[DFT (PBEsol)] Ag1 H1 (P6_3/mmc): cell volume per atom = 9.9 Å3/atom
[PET-OMat-S (machine-learned potential)] Pd4 Si1 (Cmmm): formation energy from the elements = -0.47 eV per atom
[DFT (PBEsol)] SrCrGe (P4/nmm) (remark: not the ground state): calculated density = 5.165 g/cm³, mean NN distance = 2.754 angstrom, length of lattice vector a = 4.328 angstrom, unit-cell edge length c = 7.285 angstrom, average distance from the Cr site to its 4 nearest neighbors = 2.522 angstrom
[HSE06 hybrid DFT] In2 O2 Sr2 Te3 (C2/m): cell volume per atom = 26.1 Å3/atom
[DFT-LDA] Sn1 Te2 (I4/mmm) (remark: doubtful: it includes the strain energy of another functional's geometry): formation energy from the elements = -0.07 eV per atom
[GAM] B1 Cd1 Mg2 N3 (P6_3/mmc): lowest ω_opt(Γ) (< 0 if imaginary) = 72.77 cm-1
[PET-OMAD-S+D3(BJ) (machine-learned potential)] YSc3S6 (Cm): bulk modulus = 45 GPa
[HSE06 hybrid DFT] Au6 Cs2 S1 Se3 (Cm): calculated Eg = 2.37 eV
[SevenNet-l3i5 (machine-learned potential)] Al3 Ge3 Ni4 Pt2 (I4/mmm) (remark: doubtful: it relaxed to a cell whose proportions differ from the given one's by over 8%): lowest ω_opt(Γ) (< 0 if imaginary) = -36.41 cm-1
[HSE06 hybrid DFT] Ba1 Br2 O2 Sr1 Zn1 (Cm): calculated Eg = 5.12 eV
[MS0] As2 B3 In1 Sb2 (P-4m2): formation energy from the elements = 0.26 eV per atom
[PET-OMat-S (machine-learned potential)] Au1 Ca2 Pt3 (R-3m): lowest ω_opt(Γ) (< 0 if imaginary) = 54.90 cm-1
[PET-MAD-S 1.6+D3(BJ) (machine-learned potential)] Hg1 Mg1 S2 (R-3m): formation energy from the elements = -0.97 eV per atom
[HSEsol] Mg3 O4 Zn1 (C2/m), biaxial ε∥ = -1.5%, (100) plane: calculated Eg = 5.21 eV
[DFT (PBEsol)] F6 Tl1 V1 (R-3m): bulk modulus = 18 GPa
[SCAN+rVV10] delafossite LaCuO2, biaxial ε∥ = +1.2%, (0001) plane: calculated min. direct gap = 2.725 eV
[Stillinger-Weber (force field)] Cd1 Se2 Te3 Zn4 (R3m): GH = 26.87 GPa, VRH-averaged elastic modulus E = 70.38 GPa, C11 = 99.18 GPa, C12 = 44.35 GPa, C13 = 40.72 GPa, C33 = 104.7 GPa
[GAM] Be1 Pb3 S4 (C2/m) (remark: doubtful): harmonic average of the effective mass of holes over crystal directions = 0.838 m₀
[MACE-MPA-0 (machine-learned potential)] Na (Im-3m): cell volume per atom = 36.6 Å3/atom [experimental value: volume 37.98 Å³/atom (78 K, diffraction)]
[mBEEF] In1 Sr4 Zn1 (P4/mmm), -2.4% uniaxial deformation along [001]: N(E) within ~0.2 eV of EF = 0.763 states/eV per atom
[DFT-LDA] CdSnSeO6 (P312): calculated Eg = 1.08 eV
[r2SCAN meta-GGA] InGa3P2Sb2 (P-4m2), -2% biaxial strain in the (001) plane (remark: without LO-TO splitting): maximum zone-center phonon frequency (no LO-TO splitting) = 339 cm-1
[SCAN] Ga2 Pd1 Ru1 (Fm-3m): formation energy from the elements = -0.44 eV per atom
[HSE06 hybrid DFT] RhSn2 (I4/mcm), +2% biaxial strain in the (110) plane: calculated Eg = 0.00 eV [experimental value: unstrained RhSn2 (C16, I4/mcm): band gap 0 eV (a metal, no gap)]